crystal; space group; theory; volume [Å³ per atom]; lab value
NaAg(CO3)2; I4/mmm; r²SCAN; 20.2; -
BaHfTe3; P63/mmc; r2SCAN+rVV10; 34.2; -
ZrBrCl; C2/m; r2SCAN+rVV10; 23.9; -
LaCrSb3; Pbcm; GGA-PBE; 25.9; -
LiCrO(AsO4); Pc; r2SCAN+U; 11.5; -
Mg5CdBi4; P3m1; r²SCAN; 28.1; -
Na3B2Cl9; P-1; r2SCAN+rVV10; 24.5; -
VWO2Cl4; C2/c; r2SCAN+U; 23.0; -
LiFe6PdN2; Cmme; r²SCAN; 11.1; -
Au3Sn; Pmmn; r²SCAN; 19.1; -
Rb2ReI2Br4; I4/m; r2SCAN+rVV10; 34.5; -
AgAsTeO6; R3; r²SCAN; 13.8; -
NaSr2LaSe4; Cmmm; r²SCAN; 30.0; -
monoclinic CuF2; P21/c; r²SCAN; 11.5; volume = 11.57 Å³/atom (diffraction)
NpZrF8; I4122; r²SCAN; 12.4; -
Lu3Ni2Pb4; P-6; r²SCAN; 22.7; -